{"compound": "ordered WS1.5Se0.5", "space_group": "P3m1", "method": "DFT (r2SCAN)", "m_e* [m0]": 0.45}
{"compound": "ordered Ge0.5Si0.5O2", "space_group": "P2_1", "system": "+1.5% (001) biaxial strain, out-of-plane dimension fixed", "method": "DFT (PBE)", "remark": "doubtful", "hole eff. mass (directional harmonic avg.) [m0]": 2.507}
{"compound": "KCuH2O2", "space_group": "C2", "method": "MACE-MPA-0+D3(BJ) (machine-learned potential)", "lowest q = 0 optical phonon frequency ν_opt (minus sign if imaginary) [1/cm]": -72.55}
{"compound": "Ba2SrTi3O9", "space_group": "Cmmm", "system": "-1.5% biaxial strain in the (001) plane", "method": "DFT (PBEsol)", "lattice parameter a [angstrom]": 5.507, "b [angstrom]": 16.50, "unit cell dimension c [angstrom]": 3.992, "crystal density [g/cc]": 5.950, "avg. NN distance r_NN [angstrom]": 2.110, "smallest first-neighbour distance of oxygen [angstrom]": 1.933}
{"compound": "KSr2AsCl2", "space_group": "P-6m2", "method": "DFT (PBEsol)", "Hill shear modulus [GPa]": 13.23, "Hill-averaged Young's modulus [GPa]": 34.04, "c11 [GPa]": 49.71, "c12 [GPa]": 22.69, "c13 [GPa]": 10.23}
{"compound": "CoZnO2", "space_group": "P-6m2", "method": "vdW-DF-cx", "bulk modulus K [GPa]": 167}
{"compound": "Y3Ga2AlN6", "space_group": "Cm", "method": "DFT (PBE)", "remark": "doubtful: it includes the strain energy of another functional's geometry", "E_f [eV per atom]": -0.97}
{"compound": "ScAlN2", "space_group": "Pna21", "method": "RPBE", "volume per atom [Å³ per atom]": 12.6}
{"compound": "La2CoAlO6", "space_group": "P4/mmm", "system": "+2% (100) biaxial strain, out-of-plane dimension fixed", "method": "DFT (PBE)", "remark": "doubtful", "DOS within ~0.2 eV of E_F [states/eV per atom]": 0.234}
{"compound": "BaNbIr6Si4", "space_group": "P6/mmm", "method": "MACE-MPA-0 (machine-learned potential)", "E_f [eV per atom]": -0.38}
{"compound": "InGaMgO4", "space_group": "R3m", "system": "(0001) biaxial strain, ε = +1.5%", "method": "DFT (PBEsol)", "(0001) out-of-plane strain [%]": -1.379}
{"compound": "Ca2SnO4", "space_group": "Pbam", "method": "DFT (PBEsol)", "lattice parameter a [angstrom]": 5.739, "b [angstrom]": 9.678, "unit cell dimension c [angstrom]": 3.270, "crystal density [g/cc]": 4.807, "avg. NN distance r_NN [angstrom]": 2.158, "smallest first-neighbour distance of calcium [angstrom]": 2.347, "measured": "a = 5.754, b = 9.702, c = 3.266 Å (diffraction, on the paper's own axes)"}